Computed values

Q: What does WC give for CuNi2Sn [Pmmn, No. 59] (remark: doubtful: it includes the strain energy of another functional's geometry)?
A: The energy relative to the Fm-3m structure is -11.27 meV/atom.

Q: What does MACE-MPA-0 (machine-learned potential) give for CrN [P63/mmc, No. 194] (-2% uniaxial strain along [1-100])?
A: The volume is 8.0 Å³ per atom.
Measurements on unstrained CrN (Fm-3m) find a volume of 8.92 Å³/atom (diffraction).

Task: estimate the PBEsol result for Y6As2Sb3Bi [C2/m] (-1.5% biaxial strain in the (001) plane, other dimensions held).
Answer: density of states within about 0.4 eV of the Fermi level 0.169 states/eV per atom, energy relative to the unstrained cell 6.528 meV/atom and mean in-plane stress, positive in tension -2.586 GPa

Q: What does SevenNet-0 (machine-learned potential) give for NbRu2Ni [P4/mmm]?
A: The bulk modulus is 230 GPa.

Q: What does MACE-MPA-0 (machine-learned potential) give for LuV2 [P6/mmm, No. 191] (remark: doubtful: it relaxed to a cell whose proportions differ from the given one's by over 8%)?
A: The volume is 18.7 Å³ per atom.

Q: What does PBEsol+DMFT give for Cr6Ta7 [R-3m, No. 166]?
A: The calculated band gap is 0.00 eV.

Q: What does HSE06+D3(BJ) give for C22H24Te4 [P-1, No. 2] (remark: doubtful: the cell isn't fully relaxed)?
A: The calculated band gap is 1.64 eV.

Task: estimate the PBEsol result for Co2NPdV [P4/mmm, No. 123].
Answer: volume 10.8 Å³ per atom